First-principles data

intermetallic Pt$_5$Al$_3$ (#55), +2.4% (001) biaxial strain, out-of-plane dimension fixed | GGA-PBE | N(E) within ~0.4 eV of E$_F$: 0.280 states/eV per atom
ruthenium cobalt silicide (RuCo$_3$Si$_8$) (#166) | SevenNet-0 (machine-learned potential) (remark: without LO-TO splitting) | top zone-centre optical mode: 376 cm-1
InGa3Te4 (P3m1) | DFT-LDA | N(E) within ~0.2 eV of E$_F$: 0.021 states/eV per atom
BiSb3Te6 (Cm), +2% biaxial strain in the (100) plane | PBE+D3(BJ) | cell parameter a: 14.96 Å | unit cell dimension b: 4.344 Å | lattice parameter c: 9.864 Å | crystallographic density D$_x$: 6.981 g/cm³ | nearest-neighbor distance averaged over all atoms: 2.913 Å | minimum distance from Sb to its nearest neighbors: 2.869 Å
Ga$_4$NPAs$_2$ (#25) | MACE-MPA-0 (machine-learned potential) (remark: doubtful: it includes the strain energy of another functional's geometry) | ΔE$_f$: 0.19 eV/atom
marcasite-type RuAs$_2$ (#58) | GW (G0W0@PBE) | theoretical E$_{gap}$: 0.81 eV; vs experiment: band gap 0.69 eV (powder, temperature-dependent resistivity)
Pb$_3$Hg$_3$STe$_5$ (#47) | SevenNet-0 (machine-learned potential) | lowest zone-center optical phonon frequency (negative if imaginary): -122.4 cm-1
magnesium zinc oxide (MgZnO$_2$) (#156), +2% (0001) biaxial strain, out-of-plane dimension fixed | GGA-PBE | strain-induced change in total energy: 8.276 meV/atom | avg. in-plane stress (+ = tension): 5.342 GPa
lithium bismuth chloride (LiBiCl$_4$) (#12) | PBE+D3(BJ) | ΔE$_f$: -1.37 eV/atom
YBO$_3$ (#221) | DFT-LDA | m$_h$* (harmonic average over directions): 0.704 m0
indium aluminum oxide (InAlO$_3$) (#161) | DFT-LDA | lowest zone-center optical phonon frequency (negative if imaginary): 148.7 cm-1
strontium calcium tin oxide (SrCaSn$_2$O$_6$) (#123) | SevenNet-l3i5 (machine-learned potential) | elastic stiffness coefficient c$_{44}$: 68.67 GPa
W2TiGeSi5 (I4mm), +3% biaxial strain in the (001) plane | DFT-LDA | N(E) within ~0.2 eV of E$_F$: 0.263 states/eV per atom
intermetallic Co$_3$Au$_5$ (#99) | EAM (force field) (remark: without LO-TO splitting) | top zone-centre optical mode: 244 cm-1
titanium molybdenum nitride (TiMoN$_2$) (#166) | optB88-vdW | theoretical E$_{gap}$: 0.00 eV
intermetallic FePtNi$_3$ (#107), biaxial ε$_∥$ = +1%, (001) plane | PET-OMat-S (machine-learned potential) | average volume per atom: 12.2 Å3/atom
Se (#12), pressure: 1 GPa | DFT-LDA (remark: doubtful) | N(E) within ~0.2 eV of E$_F$: 0.160 states/eV per atom
strontium yttrium cobalt oxide (SrY$_2$CoO$_5$) (#71), FM ordering | GGA-PBEsol | ΔE$_f$: -2.79 eV/atom
gallium aluminum arsenide (Ga$_2$AlAs$_3$) (#44) | GGA-PBEsol (remark: without LO-TO splitting) | top zone-centre optical mode: 356 cm-1
orthorhombic TaMo2ReS8 (Pmm2, #25), under biaxial strain of -1.5% in the (010) plane | r²SCAN+rVV10 | theoretical lowest direct band-gap energy E$_{dir}$: 1.566 eV
hafnium tin niobium oxide (Hf$_2$SnNbO$_8$) (#38) | GGA-PBEsol | theoretical E$_{gap}$: 0.00 eV
titanium tungsten carbide (TiWC$_2$) (#25) | GGA-PBEsol | ΔE$_f$: -0.15 eV/atom
cesium vanadium lead chloride (Cs$_2$VPbCl$_6$) (#225) | GGA-PBEsol (remark: without LO-TO splitting) | top zone-centre optical mode: 284 cm-1
zinc blende SiGe (#216), biaxial ε$_∥$ = +1.2%, (110) plane | Tersoff (force field) | average volume per atom: 21.6 Å3/atom
Pt$_3$S$_2$Se$_4$ (#156) | PBE+D3(BJ) | ΔE$_f$: -0.40 eV/atom
sodium lithium chromium fluoride (NaLiCr$_2$F$_8$) (#71), biaxial ε$_∥$ = +0.8%, (100) plane | MACE-MPA-0 (machine-learned potential) | average volume per atom: 13.0 Å3/atom
InSb$_3$Se$_3$Te$_3$, two-dimensional crystal | r²SCAN | theoretical lowest direct band-gap energy E$_{dir}$: 0.957 eV
NbRu (P4/mmm) | r²SCAN | elastic stiffness coefficient c$_{13}$: 200.9 GPa | elastic stiffness coefficient c$_{33}$: 347.4 GPa | elastic stiffness coefficient c$_{44}$: 51.45 GPa | ν$_H$: 0.389 | longitudinal acoustic velocity (polycrystalline average): 5.695 km s⁻¹ | transverse acoustic velocity v$_T$ in polycrystalline form: 2.431 km s⁻¹
calcium zinc oxide (CaZnO$_2$) (#65) | GGA-PBEsol | ΔE$_f$: -2.15 eV/atom
tetragonal perovskite PbTiO$_3$, biaxial ε$_∥$ = -2%, (001) plane | GGA-PBE | theoretical E$_{gap}$: 1.95 eV
Fe6PtNi (P4/mmm), -0.75% biaxial strain in the (110) plane | MACE-MPA-0 (machine-learned potential) | strain-induced change in total energy: 0.758 meV/atom | avg. in-plane stress (+ = tension): -1.261 GPa
tantalum niobium carbide (Ta$_3$NbC$_4$) (#12), biaxial ε$_∥$ = +3%, (001) plane | DFT-LDA | theoretical E$_{gap}$: 0.00 eV